First-principles data

[GGA-PBE] ZnGeN2 (space group R3m, rhombohedral), biaxial ε_∥ = -1.6%, (0001) plane: V/N = 11.8 Å³/atom [observed: unstrained ZnGeN2 (Pna21): volume 11.40 Å³/atom (diffraction)]